[DFT-r2SCAN] Sc6AlN7 (space group I4/mmm, #139), carbon replacing nitrogen (site 2 of 4), x_C = 14.3%: lattice parameter along the a axis = 3.172 angstrom, c lattice constant = 31.20 angstrom, volume change per atom = 1.880 %
[DFT-r2SCAN] RuAsO4 (space group I41md, #109), nitrogen replacing oxygen (next to 2 As and 1 Ru), sublattice concentration 1/16: lattice parameter along the a axis = 6.331 angstrom, c lattice constant = 6.002 angstrom, average bond length at the dopant site (3 nearest neighbors) = 1.898 angstrom, volume change per atom = -0.640 %
[DFT-r2SCAN] RbSb (space group P21/c, #14): lattice parameter along the a axis = 7.455 angstrom, b lattice parameter = 7.213 angstrom, c lattice constant = 13.96 angstrom, density = 4.020 g/cm3, ⟨dNN⟩ = 3.280 angstrom, lattice angle β of the conventional cell = 114.1 degrees [experimental value: a = 7.357, b = 7.134, c = 13.793 Å (293 K, X-ray diffraction, on the paper's own axes); RbSb (phase not stated): density = 4.08 g/cm³ (X-ray)]
[DFT-r2SCAN] Sc8As3Te4S (space group R-3m): lattice parameter along the a axis = 7.907 angstrom, c lattice constant = 19.98 angstrom
[DFT-r2SCAN] D022 NbPd3, gold replacing palladium (site 1 of 2), sublattice concentration 1/27: lattice parameter along the a axis = 3.908 angstrom, c lattice constant = 8.032 angstrom, average bond length at the dopant site (12 nearest neighbors) = 2.815 angstrom, volume change per atom = 0.458 %
[DFT-HSE06] Fr2RbGaF6 (space group Fm-3m, #225): lattice parameter along the a axis = 9.323 angstrom
[DFT-r2SCAN] Ca2PdH4 (space group I4/mmm, #139), copper replacing palladium, sublattice concentration 1/5: lattice parameter along the a axis = 3.554 angstrom, c lattice constant = 13.81 angstrom, average bond length at the dopant site (2 nearest neighbors) = 1.529 angstrom, volume change per atom = 0.174 %
[DFT-PBEsol] CaAl2Se4, thin (100)-oriented layer, thickness t ≈ 7 Å (ordered-cell indices): lattice parameter along the a axis = 6.137 angstrom, b lattice parameter = 7.444 angstrom, ⟨dNN⟩ = 2.484 angstrom, vertical height h between the lowest and highest atoms = 6.429 angstrom